Simulation summary

We ran HSE06@PBE on cubic perovskite lead metastannate and found that its calculated direct band gap is 4.386 eV. As measured, PbSnO3 (Fd-3m) has a band gap of 2.8 eV (powder, UV-vis diffuse reflectance).
We ran HSE06@PBE on 19H-SiC (space group P3m1) and found that its calculated direct band gap is 4.161 eV. Measurements on SiC (cubic, F-43m) find a smallest direct gap of 6.0 eV (300 K).
We ran HSE06@PBE on β-trisilicon tetranitride (space group #176) ((0001) plane strained biaxially by +1.5%, remaining dimensions unchanged) and found that its calculated direct band gap is 5.960 eV. In experiments on unstrained Si3N4 (γ, spinel, Fd-3m), the band gap is 5.05 eV.
When YLuSi2O7 (space group C2) (at 4.5 GPa) is calculated with HSE06, the calculated direct band gap is 6.702 eV.
When MgZn2Se3 (space group Imm2) (+1.5% uniaxial strain along [001]) is calculated with WC, the calculated direct band gap is 1.653 eV.
When K2Au2GeSe4 (space group #70) (at the lattice parameters of K2Ag2GeSe4) is calculated with HSEsol, the calculated direct band gap is 1.641 eV.
We ran HSE06@PBE on In2MoO6 (space group #162) and found that its calculated direct band gap is 3.855 eV.
We ran HSE06@PBE on Ca4Se3Te (space group #8) and found that its calculated direct band gap is 3.308 eV.
When Ba2ZrSnO6 (space group #123) is calculated with HSE06@PBE, the calculated direct band gap is 4.359 eV. Measurements on BaZr0.5Sn0.5O3 (alloy, Pm-3m) find a band gap of 4.2 eV (UV-vis diffuse reflectance at room temperature).
When 2H-tungsten(IV) selenide (space group #194) is calculated with B3LYP, the calculated direct band gap is 2.535 eV. Experiment gives it a smallest direct gap of 1.71 eV (2H, 77 K, A exciton transition energy, exciton binding not added).
We ran GW (G0W0@PBE) on stannic oxide (space group #227) and found that its calculated direct band gap is 3.904 eV. Measurements on SnO2 (P42/mnm) find a band gap of 3.6 eV (n-type).
We ran HSE06@PBE on SnSSe (space group #156) and found that its calculated direct band gap is 1.381 eV.